[DFT (PBEsol)] magnesium chloride, atomically thin sheet, +0.5% equibiaxial in-plane strain: orientationally averaged effective hole mass (harmonic average) = 0.953 m0, strain energy Es = 0.266 meV/atom, average in-plane stress σ2D (+ tensile, − compressive) = 0.246 N/m
[DFT-LDA] H6InGaN2F6 (space group Cm), -1% biaxial strain in the (001) plane (remark: doubtful): orientationally averaged effective hole mass (harmonic average) = 4.393 m0
[r2SCAN meta-GGA] potassium metathiosilicate (space group C2/m): orientationally averaged effective hole mass (harmonic average) = 2.095 m0
[DFT (PBEsol)] Zn2PN3 (space group Cmc21): orientationally averaged effective hole mass (harmonic average) = 0.835 m0
[rev-vdW-DF2] titanium trisulfide (space group P21/m), +3% [010]/[001] shear strain (remark: doubtful: the gap is so narrow that the bands may be inverted): orientationally averaged effective hole mass (harmonic average) = 0.700 m0; vs experiment: unstrained TiS3 (P21/m): hole mass 0.37 m_e (along a, nano-ARPES)
[revTPSS] C4H6Cl10Sn4 (space group P-1) (remark: doubtful): orientationally averaged effective hole mass (harmonic average) = 3.376 m0
[revTPSS] Mg2GeTe4 (space group I-42m): orientationally averaged effective hole mass (harmonic average) = 0.603 m0
[SCAN+rVV10] C9H11ClN2O (space group P-1), under 1.5 GPa (remark: doubtful): orientationally averaged effective hole mass (harmonic average) = 1.667 m0
[DFT (PBEsol)] SnCdTlKS4 (space group I222): orientationally averaged effective hole mass (harmonic average) = 3.302 m0, G_VRH = 14.64 GPa, E_VRH = 37.57 GPa, Poisson's ratio (Hill) = 0.283, longitudinal wave velocity of the polycrystalline aggregate = 3.093 km/s
[r2SCAN meta-GGA] Pb2Bi2O7 (space group Fd-3m): orientationally averaged effective hole mass (harmonic average) = 4.346 m0
[vdW-DF-C09] MgHF (space group Pmn21): orientationally averaged effective hole mass (harmonic average) = 1.299 m0
[DFT (PBEsol)] AlGaP2Te4Se4 (space group P1), +1% uniaxial strain along [100], other dimensions held: orientationally averaged effective hole mass (harmonic average) = 0.339 m0, strain energy Es = 0.543 meV/atom, uniaxial normal stress (compression negative) = 0.664 GPa